Computed values

At the DFT (r2SCAN) level, a neutral Sb monovacancy (V_Sb) in ordered AlSb0.25As0.75 in P-43m, #215 (32-atom cell) shows a largest spin moment on one atom of 0.053 μB.
Experimentally, CuCrS2 (R3m) has an ordered moment of 2.37 μB (for Cr, by neutron diffraction). According to revTPSS, copper chromium disulfide in R3m, #160 has a largest spin moment on one atom of 2.873 μB.
Measurements on Mn2V2O7 (alpha, triclinic, P-1) find an ordered moment of 5.19 μB (single crystal, for Mn, 4 K, single-crystal neutron diffraction refinement). At the r2SCANh level, Mn2V2O7 in C2/m shows a largest spin moment on one atom of 3.805 μB.
At the rev-vdW-DF2 level, a free-standing 2D crystal of CrPSe4 in C2/m, #12 (2 layers) shows a largest spin moment on one atom of 2.808 μB.
According to DFT-PBE, CoMgO2 in Pmn21, #31 (remark: not the ground state) has a largest spin moment on one atom of 2.358 μB.
At the optB86b-vdW level, the (110) face of NiSiV in F-43m, #216 (9.6 Å film) shows a largest spin moment on one atom of 0.000 μB.
According to r2SCANh, Bi incorporated on the Te sublattice (Bi_Te) (next to 4 Cd) in Cd2HgTe3 in I-4m2, #119 (1 in 15) has a largest spin moment on one atom of 0.247 μB.
According to DFT-PBEsol, the (11-20) face of N2NbV in P-6m2, #187 (8.5 Å film) (remark: doubtful) has a largest spin moment on one atom of 0.646 μB.
According to DFT-PBEsol, Ta incorporated on the Ge sublattice (Ta_Ge) in GeHf2O8Si in I-4m2, #119 (1 in 4) (remark: doubtful) has a largest spin moment on one atom of 0.214 μB.
According to DFT-PBEsol, the (11-20) surface of Cs2TiPCl in P-6m2 (6.4 Å film) has a largest spin moment on one atom of 0.634 μB.
According to r2SCAN+rVV10, a sheet of SnGeCr4Si2Se12 has a largest spin moment on one atom of 2.979 μB.
At the DFT (r2SCAN) level, ilmenite-type manganese metastannate in R-3, #148 shows a largest spin moment on one atom of 4.155 μB.